First-principles data

crystal	symmetry	case	method	volume [Å³/atom]	experiment
CdHfO3	R-3	-	DFT (r2SCAN)	13.1	-
Mg4CdHgZn2Se8	Pm	-	PET-MAD-S 1.6 (machine-learned potential)	26.1	-
Na4Si3Ge	Pmm2, No. 25	-	PET-OMAD-S (machine-learned potential)	23.6	-
MoBaSe4	I41/a, No. 88	-	optPBE-vdW	33.0	-
Ni9ZnGa2	P4/mmm	-	PET-OMat-S (machine-learned potential)	11.4	-
Ge5Si3C6	Cm	-2% biaxial strain in the (001) plane	DFT (r2SCAN)	12.5	-
In3Cu2Sb2	C2/m, No. 12	-	PET-MAD-S 1.6 (machine-learned potential)	22.2	-
MoRbO3Cl	P21/m, No. 11	-	DFT (r2SCAN)	23.0	-
La3AsS	P21/m	-	DFT (PBEsol)	28.2	-
tetragonal calcium titanate perovskite	-	-1.5% uniaxial strain along [110]	MACE-MPA-0 (machine-learned potential)	11.4	unstrained CaTiO3 (I4/mcm): volume 11.76 Å³/atom (298 K, diffraction)
PtPd2C2	C2, No. 5	-	PET-OMat-S (machine-learned potential)	12.7	-
Fe2MnSi	Fm-3m, No. 225	+1% biaxial strain in the (001) plane	DFT (PBEsol)	10.6	unstrained Fe2MnSi (Fm-3m): volume 10.92 Å³/atom (diffraction)